DFT results

1. NaLi3S2 (Fd-3m, cubic): LDA (remark: without LO-TO splitting) highest Γ-point phonon frequency 543 cm^-1
2. IrNiSi (Amm2, orthorhombic): MACE-MPA-0 (machine-learned potential) (remark: without LO-TO splitting) highest Γ-point phonon frequency 407 cm^-1
3. WMoS4 (P-6m2, hexagonal), +2% isotropic strain within the (0001) plane: PET-OMAD-S+D3(BJ) (machine-learned potential) (remark: without LO-TO splitting) highest Γ-point phonon frequency 453 cm^-1
4. GeSi5 (P3m1, trigonal), under 2 GPa pressure: Tersoff (force field) (remark: without LO-TO splitting) highest Γ-point phonon frequency 541 cm^-1
5. YIn4N5 (I4/mmm, tetragonal), in the YSc4N5 lattice: GGA-PBEsol (remark: without LO-TO splitting) highest Γ-point phonon frequency 619 cm^-1
6. TaNbP2 (Imm2, orthorhombic), ε_[010] = -1%, uniaxial: GGA-PBEsol (remark: without LO-TO splitting) highest Γ-point phonon frequency 401 cm^-1
7. MgZnO2 (R-3m, rhombohedral), under uniaxial strain of -3% in the [0001] direction, other dimensions fixed: GGA-PBEsol (remark: without LO-TO splitting) highest Γ-point phonon frequency 555 cm^-1
8. KYF4 (R-3m), +4.5% shear strain between [0001] and [1-100]: GGA-PBE (remark: without LO-TO splitting) highest Γ-point phonon frequency 437 cm^-1
9. In3GaSe3S (P3m1), +3% biaxial strain in the (0001) plane, other dimensions held: r2SCAN+rVV10 (remark: without LO-TO splitting) highest Γ-point phonon frequency 264 cm^-1
10. aluminum thiophosphate (I222, orthorhombic), +2.4% isotropic strain within the (001) plane: r2SCAN+D3(BJ) (remark: without LO-TO splitting) highest Γ-point phonon frequency 580 cm^-1
11. lead zirconium oxide (Amm2, orthorhombic): CHGNet 0.3.0 (machine-learned potential) (remark: without LO-TO splitting) highest Γ-point phonon frequency 510 cm^-1
12. monoclinic soda ash, +2.4% isotropic strain within the (001) plane: GGA-PBE (remark: without LO-TO splitting) highest Γ-point phonon frequency 1387 cm^-1; vs experiment: Na2CO3 (C2/m): highest zone-centre phonon = 1425 cm⁻¹ (film, 80 K, infrared absorption)
13. LaInV2O8 (I-4m2, tetragonal): PET-MAD-S 1.6 (machine-learned potential) (remark: without LO-TO splitting) highest Γ-point phonon frequency 912 cm^-1
14. BaMgSeTe (R3m, rhombohedral): SevenNet-l3i5+D3(BJ) (machine-learned potential) (remark: without LO-TO splitting) highest Γ-point phonon frequency 204 cm^-1
15. FeZn (Pm-3m, cubic): r²SCAN (remark: doubtful; without LO-TO splitting) highest Γ-point phonon frequency 249 cm^-1
16. cuprite-type argentous oxide, ε_[110] = -0.8%, uniaxial: PET-OMat-S (machine-learned potential) (remark: without LO-TO splitting) highest Γ-point phonon frequency 529 cm^-1; vs experiment: unstrained Ag2O (Pn-3m): highest zone-centre phonon = 540 cm⁻¹ (powder, 300 K, far-infrared absorption)